Calculated properties

* CsBC (P-6m2): HSE06 (remark: doubtful: it includes the strain energy of another functional's geometry) formation energy 0.85 eV per atom
* InGa$_{2}$AlSb$_{4}$ (Amm2), -2% biaxial strain in the (100) plane: MACE-MPA-0 (machine-learned potential) volume 30.5 Å³ per atom
* Cu$_{2}$InGaS$_{4}$ (I-4): r2SCAN (remark: without LO-TO splitting) highest zone-center phonon frequency 341 cm⁻¹
* Sr$_{4}$H$_{5}$F$_{3}$ (P-43m): LDA static dielectric constant 8.0
* LiCa$_{2}$PSe (P4/mmm), -3% biaxial strain in the (001) plane: r2SCAN lowest optical phonon at the zone centre (negative if imaginary) -77.12 cm⁻¹, mean electronic relative permittivity 6.106, long-wavelength refractive index (mean over directions) 2.471
* Mg$_{3}$La$_{3}$CuAu$_{2}$Zn$_{3}$ (Imm2): PBEsol volume 21.3 Å³ per atom
* GaAl2PSb2 (P3m1), +2.4% biaxial strain in the (0001) plane: r2SCAN volume 27.4 Å³ per atom
* Mo$_{3}$Sn (Pm-3n), on the lattice of Mo3Al: r2SCAN resistivity at 300 K 12.5 μΩ cm
* GaBAsSb (I212121): r2SCAN hole mass (harmonic mean over directions) 0.154 m_e, highest zone-centre vibration of the computed cell 573.0 cm⁻¹
* 15R-ZnS, -0.8% biaxial strain in the (0001) plane: Stillinger-Weber (force field) volume 19.6 Å³ per atom [measured: unstrained ZnS (15-layer polytype, R3m): volume 19.85 Å³/atom (diffraction)]
* BaRhIrAl$_{2}$ (I-4m2): HSE06 density of states within about 0.2 eV of the Fermi level 0.149 states/eV per atom
* In5N2P2As (Imm2): HSE06 computed smallest direct gap 0.302 eV
* BP (P6$_{3}$/mmc): GFN1-xTB (tight binding) (remark: doubtful: it relaxed to a cell whose proportions differ from the given one's by over 8%) density of states within about 0.2 eV of the Fermi level 0.459 states/eV per atom, mean Fermi velocity 8.634 10⁵ m/s, energy relative to the zinc blende structure 1081 meV/atom
* ZrPt$_{8}$ (I4/mmm): SevenNet-0 (machine-learned potential) lowest optical phonon at the zone centre (negative if imaginary) 47.31 cm⁻¹
* Ti$_{6}$NbV$_{2}$Zn$_{3}$ (Cmmm): r2SCAN density of states within about 0.4 eV of the Fermi level 1.296 states/eV per atom, highest zone-centre vibration of the computed cell 270.3 cm⁻¹, energy of mixing from Ti2VZn and Ti2NbZn in the P4/mmm structure 9.627 meV/atom
* ZrRhAs (F-43m): PET-OMAD-S+D3(BJ) (machine-learned potential) formation energy -1.02 eV per atom
* wurtzite InN (P6$_{3}$mc), -4.5% biaxial strain in the (10-10) plane, other dimensions held: HSE06 computed band gap 0.99 eV [measured: unstrained InN (wurtzite, P63mc): band gap 0.7 eV (298 K, approximate)]
* LaYS$_{2}$ (P4/mmm): PBEsol resistivity times mean free path, ρλ (mean over directions) 10.40 10⁻¹⁶ Ω m², resistivity times mean free path, ρλ (in the basal plane) 10.56 10⁻¹⁶ Ω m², resistivity times mean free path, ρλ (along c) 10.11 10⁻¹⁶ Ω m², Poisson's ratio (Hill average) 0.307, longitudinal speed of sound in a polycrystal 5.310 km/s, transverse speed of sound in a polycrystal 2.803 km/s
* LiSr$_{2}$AgP$_{2}$ (P-6m2): r2SCAN+D4 formation energy -1.00 eV per atom
* CuBS$_{2}$ (P2$_{1}$): PBEsol transverse speed of sound in a polycrystal 3.236 km/s, elastic Debye temperature 433.2 K
* Rh$_{6}$ZnAgGa$_{4}$ (I4/mmm): r2SCAN density of states within about 0.4 eV of the Fermi level 0.325 states/eV per atom, highest zone-centre vibration of the computed cell 249.6 cm⁻¹, energy of mixing from Rh3ZnGa2 and Rh3AgGa2 in the P4/mmm structure 19.19 meV/atom
* MgSb$_{2}$O$_{6}$ (C2/m): r2SCAN lowest optical phonon at the zone centre (negative if imaginary) -64.80 cm⁻¹, mean electronic relative permittivity 3.714, long-wavelength refractive index (mean over directions) 1.927 [measured: MgSb2O6 (bystromite, P42/mnm): refractive index 1.885 (at 589 nm)]
* AlIn3S6 (Cm): TASK (remark: doubtful) hole mass (harmonic mean over directions) 0.958 m_e
* NaLi$_{2}$BrI$_{2}$ (I4/mmm): DD-r2SCANH computed smallest direct gap 6.495 eV